Calculated properties

With r2SCAN meta-GGA, we obtain for tetragonal Li2MgSnSe4 [No. 82] a hole mass (harmonic mean over directions) of 0.609 m_e.
With PET-OMAD-S (machine-learned potential), we obtain for tetragonal SiSn [No. 91] (applied [100]–[001] shear of +3.6%) an energy relative to the unstrained cell of 3.629 meV/atom and a shear stress of 1.192 GPa.
With r2SCAN meta-GGA, we obtain for rhombohedral Sn6NO [No. 148] a volume of 22 Å³/atom.
Calculations on tetragonal VNi4S4 [No. 121] with DFT (PBEsol) yield an elastic constant C33 of 174.6 GPa, an elastic constant C44 of 45.76 GPa, a Poisson's ratio (Hill average) of 0.354, a longitudinal speed of sound in a polycrystal of 6.021 km/s, a transverse speed of sound in a polycrystal of 2.860 km/s and an elastic Debye temperature of 390.9 K.
With MACE-MPA-0 (machine-learned potential), we obtain for orthorhombic Lu3SiN [No. 63] a volume of 19 Å³/atom.
With DFT-LDA, we obtain for hexagonal MgPtGa [No. 187] an energy of formation of -0.7 eV/atom.
With PBEsol+D3(BJ), we obtain for monoclinic AgAuS2 [No. 12] ((010) biaxial strain, ε = +2.25%) a volume of 19 Å³/atom.
Calculations on orthorhombic Hf2Sc4CuAu [No. 47] (applied [010]–[001] shear of +1.5%) with DFT (PBEsol) yield a density of states within about 0.2 eV of the Fermi level of 1.030 states/eV per atom, an energy relative to the unstrained cell of 0.898 meV/atom and a shear stress of 0.939 GPa.
Calculations on trigonal Nb3CrAl2C2 [No. 156] with MS0 yield a density of states within about 0.2 eV of the Fermi level of 0.373 states/eV per atom.
With DFT (PBEsol), we obtain for tetragonal FeCo2Ge [No. 123] ((001) biaxial strain, ε = -0.8%) a volume of 11 Å³/atom.
Calculations on cubic CePd2In [No. 225] with optPBE-vdW (remark: doubtful: the cell is unstable against strain in DFT) yield a bulk modulus of 93 GPa.
With DFT-LDA, we obtain for tetragonal FeRu3 [No. 139] a volume of 12 Å³/atom.
With PET-OMAD-S (machine-learned potential), we obtain for rhombohedral CdGa4P4S [No. 160] ((10-10) biaxial strain, ε = -0.75%) a volume of 21 Å³/atom.
Calculations on trigonal TaHf7N4 [No. 156] ((0001) biaxial strain, ε = -1.6%) with PET-OMat-S (machine-learned potential) yield a volume of 15 Å³/atom.
With HSE06 hybrid DFT, we obtain for Pb4SnS3Se2 [I4/mmm] (-1% uniaxial strain along [110]) a calculated smallest direct gap of 0.446 eV, an energy relative to the unstrained cell of 1.214 meV/atom and a uniaxial stress, positive in tension of -1.394 GPa.
Calculations on tetragonal CrPt2Ag [No. 123] with HSE06 hybrid DFT yield a net moment of 0.0 μB/atom.
Calculations on tetragonal Ti8Ge [No. 139] (ε_[110] = -1%, uniaxial) with DFT (PBEsol) yield a volume of 16 Å³/atom.
Calculations on tetragonal arsenic(III) oxide [No. 114] with DFT (PBEsol) yield a bulk modulus of 13 GPa. In experiments on As2O3 (amorphous), the bulk modulus is 10.9 GPa.
Calculations on cubic krypton [No. 225] with TASK (remark: doubtful) yield a hole mass (harmonic mean over directions) of 3.488 m_e.
With HSE06 hybrid DFT, we obtain for hexagonal Ba2PdNiSb2 [No. 187] ((0001) biaxial strain, ε = +2.4%) a volume of 30 Å³/atom.
Calculations on wurtzite cadmium sulphide [No. 186] (applied [0001]–[11-20] shear of +4.5%) with HSE06 hybrid DFT yield a calculated smallest direct gap of 2.130 eV, an energy relative to the unstrained cell of 2.650 meV/atom and a shear stress of 0.728 GPa. When unstrained CdS (P63mc) is measured, the band gap is 2.42 eV.
With DFT-LDA, we obtain for trigonal HfW4Si3C8 [No. 156] a density of states within about 0.4 eV of the Fermi level of 0.445 states/eV per atom.
Calculations on Al6Se5S [P3m1] (at 1.5 GPa) with TASK yield a hole mass (harmonic mean over directions) of 0.556 m_e.
Calculations on orthorhombic Sr2HfZrP4 [No. 74] with r2SCAN meta-GGA yield an energy relative to the P2/m order with 46% unlike pairs of 165.7 meV/atom.
Calculations on tetragonal Cu9AuSn2 [No. 123] (with the lattice vectors of Pd9AuSn2) with PET-OMat-S (machine-learned potential) yield a shear modulus (Hill average) of 14.75 GPa, a Young's modulus (Hill average) of 39.68 GPa, an elastic constant C11 of 66.44 GPa, an elastic constant C12 of 38.33 GPa, an elastic constant C13 of 34.01 GPa and an elastic constant C33 of 46.85 GPa.
Calculations on cubic potassium hexafluoroantimonate [No. 225] (uniaxial ε_[001] = +1.5%, ε_⊥ = 0) with PET-MAD-S 1.6+D3(BJ) (machine-learned potential) yield an energy relative to the unstrained cell of 0.811 meV/atom and a uniaxial stress, positive in tension of 0.721 GPa.
With PBEsol+DMFT, we obtain for orthorhombic Ti5Cu6Al [No. 71] ((010) biaxial strain, ε = -0.8%) a largest lasting moment of a d shell in the paramagnet of 0.714 μB, a largest instantaneous moment of a d shell of 1.759 μB and a mass enhancement of the quasiparticles of 1.486.
Calculations on MnTiVSe4 [Cm] (spins up-up-down-down) with mBEEF yield a net moment of 0.0 μB/atom.
Calculations on hexagonal rubidium hexafluoromanganate(IV) (AFM, alternating (0001) planes) with DFT (PBEsol) yield a volume of 16 Å³/atom. When Rb2MnF6 (P63mc) is measured, the volume is 15.67 Å³/atom (diffraction).
Calculations on monoclinic tantala [No. 12] (ε_[001] = +2.4%, uniaxial) with r2SCAN meta-GGA (remark: doubtful: it relaxed to a cell whose proportions differ from the given one's by over 8%) yield a volume of 18 Å³/atom. Measurements on unstrained Ta2O5 (Pmmm) find a volume of 12.73 Å³/atom (diffraction).
Calculations on Mg4Pd3In [P4/mmm] (+2.4% uniaxial strain along [001]) with DFT (PBEsol) (remark: doubtful) yield an energy relative to the unstrained cell of 0.364 meV/atom.
Calculations on tetragonal Mo2Ru3 [No. 139] with r2SCAN meta-GGA yield a density of states within about 0.2 eV of the Fermi level of 1.123 states/eV per atom.